Within r²SCAN, Sn3Cd3Cu2Rb10Sb2 in Cmcm is found to have a density of 4.01 g/cm³, an energy above competing phases of 38 meV/atom and a cohesive energy of 1.98 eV/atom.

Within r²SCANh, W4Re3Ir intermetallic in Im-3m is found to have a volume of 15.3 Å³/atom.

Within HSE, ZnNO2F3 in P63/m is found to have a calculated band gap of 4.84 eV.

Within HSE06+D3, SbSiTe3 in P-31c is found to have a calculated band gap of 0.71 eV. Experimentally, SbSiTe3 (R-3) has a band gap of 0.6 eV (powder, optical absorption edge).